Task: estimate the PW91 result for the (001) surface of HfZrO4 (P21) (10.5 Å film).
Answer: CBM depth below vacuum 1.60 eV

Task: estimate the DFT-r2SCAN result for V$_{\mathrm{N}}^{0}$ (site 3 of 6) in monoclinic GaAl$_{2}$N$_{3}$ (#8) (36-atom cell).
Answer: avg. 1NN radial relaxation around the defect (+ outward, − inward) -0.028 Å and maximum host-atom displacement 0.092 Å

Q: What does DFT-PBEsol give for Ag2BC (P-6m2)?
A: The DOS near E$_{F}$ (about ±0.4 eV) is 0.195 states/eV per atom.

Task: estimate the DFT-r2SCAN result for the rhombohedral TiAl$_{4}$(11-20) surface (#166) (7.3 Å film).
Answer: work function φ 3.78 eV

Task: estimate the DFT-PBEsol result for Bi$_{\mathrm{Ge}}$ (6-fold site) in orthorhombic ZrGe$_{3}$Si$_{2}$N$_{8}$ (#44) (1 in 6) (remark: doubtful: it includes the strain energy of another functional's geometry).
Answer: ΔE$_{sub}$ 4.48 eV

Q: What does HSE06@PBE give for the orthorhombic ordered Ge$_{0.5}$Si$_{0.5}$O$_{2}$(110) surface (#20) (15.0 Å film)?
A: The CBM depth below vacuum is 3.50 eV.

Q: What does PBEsol+D3 give for Ga$_{\mathrm{Al}}$ (site 2 of 2) in monoclinic ordered AlAs$_{0.5}$Sb$_{0.5}$ (#3) (1 in 12) (remark: doubtful: it includes the strain energy of another functional's geometry)?
A: The ΔE$_{sub}$ is 0.11 eV.

Task: estimate the DFT (LDA) result for hexagonal BN (#187).
Answer: calculated bandgap 4.19 eV
When it is measured, the optical gap is 6.04 eV (deep-UV cryogenic micro-photoluminescence of the exciton).

Task: estimate the revTPSS result for V$_{\mathrm{S}}^{0}$ (site 2 of 2) in orthorhombic Mg$_{2}$SnS$_{3}$ (#71) (30-atom cell, from the pure elements) (remark: doubtful: it includes the strain energy of another functional's geometry).
Answer: formation energy E$_{f}$ 3.06 eV

Task: estimate the DFT (LDA) result for orthorhombic MgSn$_{3}$O$_{4}$ (#38).
Answer: formation energy from the elements -1.86 eV atom⁻¹

Q: What does MACE-MPA-0+D3(BJ) (machine-learned potential) give for a neutral Se vacancy (6-fold site) in a sheet of GeSb2Se2Te2 (28-atom cell, from the pure elements)?
A: The formation energy E$_{f}$ is 1.44 eV.

Task: estimate the DFT-PBE result for wurtzite AlP.
Answer: formation energy from the elements -0.63 eV atom⁻¹
As measured, AlP (F-43m) has a formation enthalpy of -39.8 kcal/mol (298 K).

Task: estimate the PET-OMAD-S (machine-learned potential) result for Ti8AlVC3N3 (P3m1).
Answer: formation energy from the elements -1.16 eV atom⁻¹

Q: What does PET-OMat-S (machine-learned potential) give for orthorhombic CaI$_{2}$ (#58)?
A: The volume per atom is 42.9 Å³ per atom.

Task: estimate the r2SCAN+SOC result for ZrS (P63/mmc) (remark: doubtful: it includes the strain energy of another functional's geometry).
Answer: formation energy from the elements -1.78 eV atom⁻¹

Task: estimate the DFT-PBEsol result for Ga$_{\mathrm{In}}^{0}$ (site 1 of 4) in monoclinic In$_{4}$GaAs$_{4}$Sb (#8) (30-atom cell, from the pure elements).
Answer: formation energy E$_{f}$ -0.10 eV

Task: estimate the DFT-PBE result for Li substituting for Au (next to 8 Cu and 4 Pd) in PdAu2Cu5 (P4/mmm) (1 in 8).
Answer: DOS near E$_{F}$ (about ±0.4 eV) 0.300 states/eV per atom

Q: What does WC give for a neutral C interstitial in CsCl-type RuSi (Pm-3m) (32-atom cell) (remark: doubtful)?
A: The DOS near E$_{F}$ (about ±0.4 eV) is 0.279 states/eV per atom.

Task: estimate the DFT (LDA) result for a free-standing 2D crystal of CdI2-type SnSe$_{2}$ (2 layers).
Answer: ionization potential (IP) 6.14 eV

Task: estimate the DFT-PBE result for Ni substituting for Mn in cubic perovskite KMnF3 (Pm-3m) (1 in 8) (remark: doubtful: it includes the strain energy of another functional's geometry).
Answer: ΔE$_{sub}$ 2.01 eV

Task: estimate the DFT-PBE result for Al$_{\mathrm{i}}^{0}$ in monoclinic ZnAl$_{6}$SiN$_{8}$ (#6) (32-atom cell).
Answer: maximum host-atom displacement 1.048 Å

Task: estimate the PET-OMat-S+D3(BJ) (machine-learned potential) result for As4Sb4Se5STe6 (P-1).
Answer: modulus of rigidity (Hill average) 19.86 GPa, aggregate Young's modulus Y (VRH) 50.33 GPa, highest Γ-point phonon frequency of the simulation cell 209.3 cm^-1 and ΔH$_{mix}$ relative to As$_{2}$Sb$_{2}$S$_{3}$Te$_{3}$ (C2/m) and As$_{2}$Sb$_{2}$Se$_{3}$Te$_{3}$ (C2/m) 2.878 meV atom⁻¹

Task: estimate the LDA (VWN) result for the rhombohedral ReRu(11-20) surface (#166) (6.8 Å film).
Answer: DOS near E$_{F}$ (about ±0.2 eV) 1.010 states/eV per atom

Q: What does HSE06@PBE give for the fergusonite YNbO$_{4}$(010) surface (5.5 Å film)?
A: The CBM depth below vacuum is 2.38 eV.